- SnSi7 (space group #146), +3% biaxial strain parallel to (0001): MS2 mean atomic volume 20.2 Å3/atom
- AuCuZnAl (space group #216): PET-OMat-S (machine-learned potential) mean atomic volume 14.7 Å3/atom
- NiCuAl2 (space group #160): DFT (r2SCAN) mean atomic volume 12.7 Å3/atom
- HfZr2VN4 (space group P3m1): N12 mean atomic volume 10.7 Å3/atom
- Mg2SnSiP4 (space group I-4): SCAN0 mean atomic volume 22.4 Å3/atom
- Ba3Mg2As4 (space group #12), at 1.5 gigapascals: PET-OMAD-S+D3(BJ) (machine-learned potential) mean atomic volume 26.6 Å3/atom
- Sr2SCl2 (space group R-3m): vdW-DF3-opt2 mean atomic volume 29.3 Å3/atom
- TaRh2Zn (space group #225): rMS-RPBEl mean atomic volume 14.6 Å3/atom
- PbFe2S4 (space group #87): DFT (PBEsol) mean atomic volume 19.3 Å3/atom
- SrIn2O4 (space group P21): DFT (PBEsol) mean atomic volume 15.3 Å3/atom; vs experiment: SrIn2O4 (Pnma): volume 13.10 Å³/atom (diffraction)
- AgZn2AlSO3 (space group Cm): DFT-LDA mean atomic volume 13.3 Å3/atom
- ZrIrPtZn (space group #119): r2SCAN+D3(BJ) mean atomic volume 15.7 Å3/atom
- Cd4BrCl7 (space group #6): HSE06+D3(BJ) mean atomic volume 24.8 Å3/atom
- Hf5TiS6 (space group #189): DFT (PBEsol) mean atomic volume 16.3 Å3/atom
- Mg3STe2 (space group #164), +1% biaxial strain parallel to (10-10): LDA+SOC mean atomic volume 22.6 Å3/atom
- CuIrNi2Al4 (space group #25): MACE-MPA-0 (machine-learned potential) mean atomic volume 12.7 Å3/atom
- ZrTi2VN4 (space group #160): DFT (r2SCAN) mean atomic volume 9.9 Å3/atom
- stannite Cu2HgGeS4 (space group #121): MS2 mean atomic volume 19.8 Å3/atom; vs experiment: volume 19.84 Å³/atom (diffraction)
- Sr3CaRu4P4 (space group #107): optB88-vdW mean atomic volume 23.5 Å3/atom
- BaTaNbO6 (space group Cm), +0.75% uniaxial strain along [001]: DFT (PBEsol) mean atomic volume 15.6 Å3/atom
- BaSrPtGe (space group #160): DFT (r2SCAN) mean atomic volume 36.5 Å3/atom
- TiSe2 (space group #186), -0.8% biaxial strain parallel to (0001): rVV10 mean atomic volume 22.6 Å3/atom; vs experiment: unstrained TiSe2 (P-3m1): volume 21.60 Å³/atom (diffraction)
- Hg2Zn2Se3Te (space group Cm): r2SCAN+rVV10 mean atomic volume 26.9 Å3/atom
- BaAu2PbTe4 (space group #23): WC (remark: doubtful: it relaxed to a cell whose proportions differ from the given one's by over 8%) mean atomic volume 32.4 Å3/atom